HSE06+D3(BJ) predicts that HgGaBr₄ in P-1 (in the HgGaCl₄ lattice) (remark: without LO-TO splitting) has a highest zone-center phonon of 309 cm-1.

DFT (r2SCAN) gives CsRb₂At₃ in P-3m1 (biaxial ε_∥ = +1%, (0001) plane) (remark: without LO-TO splitting) a highest zone-center phonon of 79 cm-1.

HISS gives CaTiPt₂Sn in I-4m2 (remark: without LO-TO splitting) a highest zone-center phonon of 245 cm-1.

As measured, VS2 (P-3m1) has a highest zone-centre phonon of 390 cm⁻¹ (powder, 5 K, far-infrared absorption in a CsI pellet). r²SCAN+D3(BJ) gives VS₂ in R3m (remark: without LO-TO splitting) a highest zone-center phonon of 443 cm-1.

PET-OMat-S (machine-learned potential) gives HfZr₃Pd₂ in P4mm (remark: without LO-TO splitting) a highest zone-center phonon of 206 cm-1.

rVV10 predicts that Cu₂SnSiO₆ in Pmm2 (remark: not the ground state; without LO-TO splitting) has a highest zone-center phonon of 863 cm-1.

PET-MAD-S 1.6 (machine-learned potential) predicts that TaMoRuPt in Pmmm (remark: without LO-TO splitting) has a highest zone-center phonon of 216 cm-1.

PET-OMAD-S+D3(BJ) (machine-learned potential) predicts that Ti₂Sn₃S₇Se₃ in P3m1 (under uniaxial strain of -1.5% in the [11-20] direction) (remark: without LO-TO splitting) has a highest zone-center phonon of 372 cm-1.

PET-OMat-S (machine-learned potential) predicts that RuAu in P4/nmm (on the lattice of NiAu) (remark: without LO-TO splitting) has a highest zone-center phonon of 290 cm-1.

DFT (r2SCAN) predicts that GaAlPN in P3m1 (remark: without LO-TO splitting) has a highest zone-center phonon of 675 cm-1.

WC predicts that CsRbLi₃Br₅ in Cm (remark: without LO-TO splitting) has a highest zone-center phonon of 356 cm-1.

DFT (r2SCAN) gives Hf₃ZrO in Pm-3m (remark: without LO-TO splitting) a highest zone-center phonon of 433 cm-1.

DFT-LDA predicts that fluorite-type PtIn₂ (remark: without LO-TO splitting) has a highest zone-center phonon of 145 cm-1.

DFT (PBEsol) predicts that ZnVGe in P4/nmm (remark: without LO-TO splitting) has a highest zone-center phonon of 310 cm-1.

hybrid DFT (HSE06) predicts that In₃AlSb₄ in R3m (remark: without LO-TO splitting) has a highest zone-center phonon of 315 cm-1.

DFT (PBEsol) gives SrGa₂S₄ in I422 (remark: without LO-TO splitting) a highest zone-center phonon of 393 cm-1.

r²SCAN+rVV10 gives HfSn2Se6 in C2/m (on the lattice of TiSn2Se6) (remark: without LO-TO splitting) a highest zone-center phonon of 249 cm-1.

DFT (r2SCAN) predicts that Mg2Ge2PBi3 in C2 (remark: doubtful: differences from other cells or methods may come from unequal k-meshes, smearings or other settings; without LO-TO splitting) has a highest zone-center phonon of 348 cm-1.

DFT (r2SCAN) gives Zn₂BC₂ in I4/mmm (remark: without LO-TO splitting) a highest zone-center phonon of 1530 cm-1.

DFT (r2SCAN) predicts that Ge3S2Se in Immm (remark: without LO-TO splitting) has a highest zone-center phonon of 208 cm-1.

HSE06+D3 gives BiSbTe₂Br₂ in Pm (remark: without LO-TO splitting) a highest zone-center phonon of 183 cm-1.

DFT (r2SCAN) predicts that Na₂HgSiS₄ in I-42m (under uniaxial strain of -4.5% in the [110] direction) (remark: without LO-TO splitting) has a highest zone-center phonon of 545 cm-1.

When ZnO (P63mc) is measured, the highest zone-centre phonon is 551.7 cm⁻¹ (single crystal, 10 K, inelastic neutron scattering). hybrid DFT (HSE06) gives rocksalt ZnO in Fm-3m (remark: without LO-TO splitting) a highest zone-center phonon of 236 cm-1.

DFT (PBEsol) gives BaY in Cmmm (remark: without LO-TO splitting) a highest zone-center phonon of 102 cm-1.

hybrid DFT (HSE06) gives LiMgLaPd2 in I-4m2 (+1.6% uniaxial strain along [100], other dimensions held) (remark: without LO-TO splitting) a highest zone-center phonon of 362 cm-1.

When Mg2GeO4 (Fd-3m) at ambient pressure is measured, the highest zone-centre phonon is 777 cm⁻¹ (powder, Raman). PET-OMat-S (machine-learned potential) gives Mg₂GeO₄ in Fd-3m (pressurized to 9 GPa) (remark: without LO-TO splitting) a highest zone-center phonon of 761 cm-1.

DFT (r2SCAN) gives AgCu₂Al in P-6m2 (remark: without LO-TO splitting) a highest zone-center phonon of 328 cm-1.

hybrid DFT (HSE06) predicts that AgCu in Amm2 (remark: without LO-TO splitting) has a highest zone-center phonon of 230 cm-1.

GFN1-xTB (tight binding) gives WSi3C4 in Amm2 (-3% biaxial strain in the (001) plane) (remark: without LO-TO splitting) a highest zone-center phonon of 787 cm-1.

Experiment gives unstrained MoP (P-6m2) a highest zone-centre phonon of 409 cm⁻¹ (single crystal, Raman at room temperature). PET-OMat-S (machine-learned potential) gives MoP in P-6m2 (+2% (11-20) biaxial strain, out-of-plane dimension fixed) (remark: without LO-TO splitting) a highest zone-center phonon of 379 cm-1.

HSEsol predicts that Zr₄CN in Cmmm (biaxial ε_∥ = -2%, (010) plane) (remark: without LO-TO splitting) has a highest zone-center phonon of 642 cm-1.

hybrid DFT (HSE06) gives BaLaPd₂Sb₂ in P-3m1 (remark: without LO-TO splitting) a highest zone-center phonon of 185 cm-1.